orthorhombic molybdenum tetraboride (MoB4) [Immm, orthorhombic]; PET-OMat-S (machine-learned potential); shear modulus (Hill average) 222.0 GPa; Young's modulus (Hill average) 513.1 GPa
trigonal In2GaSb3 [P3m1, trigonal]; PBEsol; shear modulus (Hill average) 21.91 GPa; Young's modulus (Hill average) 56.52 GPa; elastic constant C11 77.15 GPa; elastic constant C12 30.13 GPa; elastic constant C13 26.23 GPa; elastic constant C33 83.87 GPa
cubic boron nitride; rev-vdW-DF2; shear modulus (Hill average) 386.0 GPa; Young's modulus (Hill average) 864.1 GPa; elastic constant C11 784.8 GPa; elastic constant C12 175.2 GPa; elastic constant C44 452.0 GPa; vs lab value: shear modulus = 405 GPa (cubic (c-BN)), Young's modulus = 850 GPa (cubic, polycrystal, bulk, 100 nm indent depth, nanoindentation), C11 = 820 GPa, C12 = 190 GPa (cubic, 298 K), C44 = 480 GPa (cubic)
hexagonal TaWTiN3 [P-6, hexagonal]; MACE-MPA-0 (machine-learned potential); shear modulus (Hill average) 65.01 GPa; Young's modulus (Hill average) 181.5 GPa; elastic constant C11 346.0 GPa; elastic constant C12 287.0 GPa; elastic constant C13 208.1 GPa; elastic constant C33 534.9 GPa
Sn4GeSTe4 [R3m]; PET-OMat-S (machine-learned potential); shear modulus (Hill average) 11.69 GPa; Young's modulus (Hill average) 30.81 GPa; elastic constant C11 55.48 GPa; elastic constant C12 21.64 GPa; elastic constant C13 20.84 GPa; elastic constant C33 29.76 GPa
Pb4Ga [I4/mmm]; PET-MAD-S 1.6 (machine-learned potential); shear modulus (Hill average) 5.65 GPa; Young's modulus (Hill average) 16.27 GPa; elastic constant C11 60.72 GPa; elastic constant C12 36.26 GPa; elastic constant C13 41.12 GPa; elastic constant C33 52.23 GPa
rhombohedral Sc2InGa2N5 [R3m, rhombohedral]; PET-OMat-S (machine-learned potential); shear modulus (Hill average) 80.21 GPa; Young's modulus (Hill average) 210.7 GPa; elastic constant C11 350.0 GPa; elastic constant C12 139.1 GPa; elastic constant C13 88.58 GPa; elastic constant C33 363.4 GPa
YSc4InN6 [Cm]; PET-OMAD-S+D3(BJ) (machine-learned potential); shear modulus (Hill average) 136.5 GPa; Young's modulus (Hill average) 331.6 GPa; Poisson's ratio (Hill average) 0.215; longitudinal speed of sound in a polycrystal 8.218 km/s; transverse speed of sound in a polycrystal 4.954 km/s; elastic Debye temperature 719.7 K
monoclinic ordered Sn0.2Si0.8 [C2/m, monoclinic]; r2SCAN+SOC; shear modulus (Hill average) 55.71 GPa; Young's modulus (Hill average) 136.1 GPa; Poisson's ratio (Hill average) 0.222; Vickers hardness (empirical estimate) 8.412 GPa; longitudinal speed of sound in a polycrystal 6.784 km/s
tetragonal Zn2HgSeTe2 [I-4m2, tetragonal], keeping the Cd2HgSeTe2 lattice; MACE-MPA-0 (machine-learned potential); shear modulus (Hill average) 15.56 GPa; Young's modulus (Hill average) 38.33 GPa; elastic constant C11 48.84 GPa; elastic constant C12 7.78 GPa; elastic constant C13 15.55 GPa; elastic constant C33 39.00 GPa
WS3 [P4/nmm]; PET-OMAD-S (machine-learned potential) (remark: doubtful: it relaxed to a cell whose proportions differ from the given one's by over 8%); shear modulus (Hill average) 12.33 GPa; Young's modulus (Hill average) 31.54 GPa; elastic constant C11 87.33 GPa; elastic constant C12 58.83 GPa; elastic constant C13 8.53 GPa; elastic constant C33 10.20 GPa
tetragonal Ba3Hf2Te7 [I4/mmm, tetragonal]; PET-MAD-S 1.6 (machine-learned potential); shear modulus (Hill average) 15.18 GPa; Young's modulus (Hill average) 40.61 GPa; elastic constant C11 76.61 GPa; elastic constant C12 21.14 GPa; elastic constant C13 27.64 GPa; elastic constant C33 69.38 GPa
orthorhombic ordered Zr0.5Hf0.5N [Pmmn, orthorhombic]; PET-OMat-S (machine-learned potential); shear modulus (Hill average) 132.9 GPa; Young's modulus (Hill average) 337.3 GPa; Poisson's ratio (Hill average) 0.269; longitudinal speed of sound in a polycrystal 6.367 km/s; transverse speed of sound in a polycrystal 3.578 km/s; elastic Debye temperature 519.1 K
tetragonal Zn2TaNb3Ge4Sb2 [I4mm, tetragonal]; SevenNet-l3i5 (machine-learned potential); shear modulus (Hill average) 46.77 GPa; Young's modulus (Hill average) 125.8 GPa; elastic constant C11 246.1 GPa; elastic constant C12 69.88 GPa; elastic constant C13 91.55 GPa; elastic constant C33 219.3 GPa
orthorhombic YSc4N5 [Immm, orthorhombic]; PET-OMAD-S+D3(BJ) (machine-learned potential); shear modulus (Hill average) 160.9 GPa; Young's modulus (Hill average) 381.5 GPa; Poisson's ratio (Hill average) 0.185; longitudinal speed of sound in a polycrystal 9.228 km/s; transverse speed of sound in a polycrystal 5.736 km/s; elastic Debye temperature 833.9 K
tetragonal Ti2Nb2VN5 [I4mm, tetragonal]; PET-OMat-S (machine-learned potential); shear modulus (Hill average) 98.22 GPa; Young's modulus (Hill average) 263.0 GPa; elastic constant C11 468.4 GPa; elastic constant C12 232.9 GPa; elastic constant C13 142.8 GPa; elastic constant C33 478.5 GPa
rhombohedral ordered Sn0.5Ge2.5N4 [R-3m, rhombohedral]; MACE-MPA-0 (machine-learned potential); shear modulus (Hill average) 128.3 GPa; Young's modulus (Hill average) 315.1 GPa; elastic constant C11 388.8 GPa; elastic constant C12 117.9 GPa; elastic constant C13 84.15 GPa; elastic constant C33 388.3 GPa
trigonal Ti3Mo3Al2C4 [P-3m1, trigonal]; PET-MAD-S 1.6 (machine-learned potential); shear modulus (Hill average) 106.8 GPa; Young's modulus (Hill average) 262.7 GPa; elastic constant C11 281.1 GPa; elastic constant C12 81.99 GPa; elastic constant C13 112.1 GPa; elastic constant C33 283.8 GPa
Ge3S2Se [P-3m1]; PBEsol; shear modulus (Hill average) 51.64 GPa; Young's modulus (Hill average) 124.3 GPa; elastic constant C11 134.8 GPa; elastic constant C12 28.36 GPa; elastic constant C13 46.81 GPa; elastic constant C33 114.9 GPa
HfPbSi2N4O2 [P1]; SevenNet-l3i5+D3(BJ) (machine-learned potential); shear modulus (Hill average) 47.30 GPa; Young's modulus (Hill average) 121.2 GPa
cubic niobium nitride (NbN) [Fm-3m, cubic]; PET-OMat-S (machine-learned potential); shear modulus (Hill average) 69.31 GPa; Young's modulus (Hill average) 191.5 GPa; elastic constant C11 546.9 GPa; elastic constant C12 130.0 GPa; elastic constant C44 25.82 GPa; Poisson's ratio (Hill average) 0.381; vs lab value: shear modulus = 165 GPa (Voigt average of elastic constants measured by neutron scattering), Young's modulus = 360 GPa (cubic, 298 K), C11 = 608 GPa (295 K, neutron scattering), C12 = 134 GPa (295 K, neutron scattering), C44 = 117 GPa (295 K, neutron scattering), Poisson's ratio = 0.26 (sound velocity)
cubic iron (Fe) [Fm-3m, cubic]; MACE-MPA-0 (machine-learned potential); shear modulus (Hill average) 75.63 GPa; Young's modulus (Hill average) 162.4 GPa; elastic constant C11 113.9 GPa; elastic constant C12 38.37 GPa; elastic constant C44 120.0 GPa; Poisson's ratio (Hill average) 0.074; vs lab value: Fe (Im-3m): Young's modulus = 197 GPa (298 K); Fe (bcc, Im-3m): Poisson's ratio = 0.288 (polycrystal); Fe (α, bcc, Im-3m): shear modulus = 84 GPa
monoclinic HgZn5S4Se2 [Cm, monoclinic]; SevenNet-0+D3(BJ) (machine-learned potential); shear modulus (Hill average) 22.42 GPa; Young's modulus (Hill average) 60.52 GPa; Poisson's ratio (Hill average) 0.349; longitudinal speed of sound in a polycrystal 4.301 km/s; transverse speed of sound in a polycrystal 2.069 km/s; elastic Debye temperature 249.1 K
ZrMo2 Laves phase; PET-OMat-S (machine-learned potential); shear modulus (Hill average) 55.43 GPa; Young's modulus (Hill average) 151.0 GPa; elastic constant C11 249.5 GPa; elastic constant C12 149.5 GPa; elastic constant C44 59.39 GPa; Poisson's ratio (Hill average) 0.362; vs lab value: shear modulus = 66.1 GPa (C15 Laves, polycrystal, corrected for porosity, sample contains 5% Mo, pulse-echo ultrasound)
MoHg7 [Fm-3m]; PET-OMat-S (machine-learned potential); shear modulus (Hill average) 16.66 GPa; Young's modulus (Hill average) 46.66 GPa; elastic constant C11 98.16 GPa; elastic constant C12 67.60 GPa; elastic constant C44 17.65 GPa; Poisson's ratio (Hill average) 0.400
tetragonal CuIr [P4/mmm, tetragonal]; SevenNet-l3i5 (machine-learned potential); shear modulus (Hill average) 30.56 GPa; Young's modulus (Hill average) 87.58 GPa; elastic constant C11 326.2 GPa; elastic constant C12 154.5 GPa; elastic constant C13 194.6 GPa; elastic constant C33 233.9 GPa
monoclinic FeCoPtNi [Pm, monoclinic]; EAM (force field); shear modulus (Hill average) 50.13 GPa; Young's modulus (Hill average) 137.5 GPa; Poisson's ratio (Hill average) 0.371; longitudinal speed of sound in a polycrystal 4.340 km/s; transverse speed of sound in a polycrystal 1.963 km/s; elastic Debye temperature 289.8 K
trigonal Pb2MgSeTe2 [P-3m1, trigonal], keeping the Pb2CdSeTe2 lattice; PBE; shear modulus (Hill average) 21.67 GPa; Young's modulus (Hill average) 55.07 GPa; elastic constant C11 65.97 GPa; elastic constant C12 25.37 GPa; elastic constant C13 28.70 GPa
monoclinic Zr4Ni4GeSi3 [Pm, monoclinic]; MACE-MPA-0 (machine-learned potential); shear modulus (Hill average) 81.29 GPa; Young's modulus (Hill average) 207.3 GPa
rhombohedral CuZnO2 [R3m, rhombohedral]; MACE-MPA-0 (machine-learned potential); shear modulus (Hill average) 22.78 GPa; Young's modulus (Hill average) 64.46 GPa; elastic constant C11 182.4 GPa; elastic constant C12 113.6 GPa; elastic constant C13 92.13 GPa; elastic constant C33 178.3 GPa
HfTiS4 [P-3m1]; PBE+D3(BJ); shear modulus (Hill average) 31.10 GPa; Young's modulus (Hill average) 74.42 GPa; elastic constant C11 145.2 GPa; elastic constant C12 27.31 GPa; elastic constant C13 7.96 GPa; elastic constant C33 48.03 GPa
trigonal LaAsIn2O6 [P-3m1, trigonal]; MACE-MPA-0+D3(BJ) (machine-learned potential); shear modulus (Hill average) 41.47 GPa; Young's modulus (Hill average) 111.5 GPa; elastic constant C11 183.3 GPa; elastic constant C12 114.3 GPa; elastic constant C13 85.70 GPa; elastic constant C33 149.0 GPa